Computed values

We ran GGA-PBEsol on TaC in Cmcm and found that its average volume per atom is 12 Å³/atom. As measured, TaC (Fm-3m) has a volume of 11.04 Å³/atom (diffraction).